Simulation summary

* ordered BaMg0.75Cd0.25 in P4/mmm, no. 123: hybrid DFT (HSE06) lowest optical phonon frequency at Γ (imaginary shown as negative) 37.87 cm^-1
* Fe-Co compound FeCo8 in I4/mmm, no. 139: DFT-PBEsol calculated bandgap 0.00 eV
* RbBeP in P63/mmc: DFT-PBEsol bulk modulus B 46 GPa
* ReO3-type tungsten(VI) oxide: PET-OMat-S (machine-learned potential) average volume per atom 14.3 Å3/atom; vs experiment: WO3 (P21/c): volume = 13.24 Å³/atom (diffraction)
* L12 titanium trialuminide in Pm-3m, no. 221, -0.75% biaxial strain parallel to (001): EAM (force field) average volume per atom 16.5 Å3/atom
* C20H16Cl4Cu4P4 in P-1: HSE06+D3(BJ) (remark: without LO-TO splitting) highest phonon wavenumber at q = 0 (without LO–TO splitting) 3213 cm^-1
* Na2CdSiSeS3 in P2, no. 3: DFT (r2SCAN) hole effective mass (harmonic mean over directions) 1.062 mₑ, total energy with respect to the Cm-ordered phase -0.333 meV/atom
* silver zinc gallium selenide (AgZn2GaSe4) in I-42m, no. 121: PET-OMat-S (machine-learned potential) average volume per atom 24.7 Å3/atom
* NaAlSe2 in P-3m1: DFT-PBEsol mass per unit volume 4.146 g/cm³, average nearest-neighbor distance 2.673 Å, unit cell dimension a 3.727 Å, cell length c 6.922 Å, average Se-site bond length (3 nearest neighbors) 2.574 Å
* CdZnAsH in R-3m, no. 166: DFT (r2SCAN) mass per unit volume 6.338 g/cm³, average nearest-neighbor distance 2.123 Å, unit cell dimension a 4.150 Å, cell length c 26.73 Å, average Cd-site bond length (6 nearest neighbors) 2.672 Å
* Rh6NiPt in Cmmm: hybrid DFT (HSE06) (remark: doubtful) formation energy -0.07 eV atom⁻¹
* SrCaPd2Sn4Si2 in C2, no. 5: rev-vdW-DF2 (remark: doubtful: it includes the strain energy of another functional's geometry) formation energy -0.36 eV atom⁻¹
* Hf2MnPt9 in P4/mmm, spins alternating (001) planes: hybrid DFT (HSE06) calculated bandgap 0.00 eV
* Bi2Se2S in R3m, no. 160: DFT (LDA) calculated bandgap 0.25 eV
* titanium tin selenide (TiSnSe) in P4/nmm, no. 129: PET-OMAD-S (machine-learned potential) bulk modulus B 96 GPa
* Al4NP2As in Pm, no. 6: PET-OMAD-S (machine-learned potential) elastic Debye temperature θD 508.3 K